Calculated properties

With r²SCAN+U, we obtain for CoFeO(PO4) (C2/c) a maximum altermagnetic spin splitting of 0.47 eV and a mean altermagnetic band splitting of 0.093 eV. Calculations on Ca3Ir4Ge4 (I-43m) with r²SCAN yield a total magnetic moment per atom of 0.00 Bohr magnetons per atom. With r²SCAN+U+rVV10, we obtain for monoclinic LiTl2FeCl6 (P21/c) a total magnetic moment per atom of 0.00 Bohr magnetons per atom. Calculations on rhombohedral Ca2N (R-3m) with r²SCAN yield a total magnetic moment per atom of 0.00 Bohr magnetons per atom. With r²SCAN, we obtain for tetragonal UCo2BeSi (P4/nmm) a mass per unit volume of 9.62 g/cm3, a decomposition energy (negative if stable) of 72 meV atom⁻¹, an E_coh per atom of 5.02 eV per atom and a total DOS at the Fermi energy of 0.71 per eV per atom. With r²SCAN, we obtain for MnRhPdAs (P4/nmm) an enthalpy of formation of -0.37 eV per atom. With rev-vdW-DF2, we obtain for monoclinic TlMoBr4 (C2) an enthalpy of formation of -0.65 eV per atom. With GGA-PBE, we obtain for tetragonal EuNi4B4 (P42/n) a mass per unit volume of 7.35 g/cm3, a decomposition energy (negative if stable) of 51 meV atom⁻¹, an E_coh per atom of 5.46 eV per atom and a total DOS at the Fermi energy of 0.57 per eV per atom. With r²SCAN+rVV10, we obtain for rhombohedral Ba3LaAs3 (R3c) an enthalpy of formation of -1.51 eV per atom. With r²SCAN+D4, we obtain for monoclinic SiBr3 (C2/m) a total magnetic moment per atom of 0.00 Bohr magnetons per atom. Calculations on tetragonal LiCuMoO4 (I-4) with GGA-PBE yield a mean atomic volume of 14.0 A^3/atom. Calculations on trigonal CaMgFeF6 (P312) with r²SCAN yield a mass per unit volume of 3.34 g/cm3, a decomposition energy (negative if stable) of 39 meV atom⁻¹ and an E_coh per atom of 4.97 eV per atom. With r²SCAN, we obtain for tetragonal Nb3Si (I-42m) a total magnetic moment per atom of 0.00 Bohr magnetons per atom. With r²SCAN, we obtain for monoclinic Li47N11Te7 (Cm) a mean atomic volume of 12.7 A^3/atom. With r²SCAN, we obtain for TiBe (Pm-3m) (no spin) a mass per unit volume of 3.76 g/cm3, an E_coh per atom of 4.40 eV per atom and a total DOS at the Fermi energy of 0.24 per eV per atom. Calculations on orthorhombic CsMgMn3As3 (Pma2) with r²SCAN+rVV10 yield a total magnetic moment per atom of 0.00 Bohr magnetons per atom. Calculations on CdPt(CN)4 (Immm) with r²SCAN yield a mass per unit volume of 3.76 g/cm3, a decomposition energy (negative if stable) of 251 meV atom⁻¹ and an E_coh per atom of 5.47 eV per atom. With r²SCAN, we obtain for SrCu2O4 (Fmmm) a mean atomic volume of 13.9 A^3/atom. With r²SCAN, we obtain for orthorhombic CoNi8In5 (Amm2) an enthalpy of formation of -0.09 eV per atom. With LDA, we obtain for tetragonal KOH·2H2O (P4mm) (compare: mixture) a band gap calculated within the local density approximation of 5.07 eV. Calculations on tetragonal KAlF4 (P4/mbm) with r²SCAN yield a mass per unit volume of 3.03 g/cm3, a decomposition energy (negative if stable) of -4 meV atom⁻¹ and an E_coh per atom of 4.97 eV per atom. With r²SCAN, we obtain for tetragonal Y4AuHg3 (P4/mmm) a mean atomic volume of 24.8 A^3/atom. With r²SCAN+rVV10, we obtain for monoclinic NbCl4 (C2/m) a mean atomic volume of 24.3 A^3/atom. Experiment gives it a volume of 24.57 Å³/atom (diffraction). With r²SCAN, we obtain for GdY3Au4 (Im-3m) a mean atomic volume of 23.2 A^3/atom.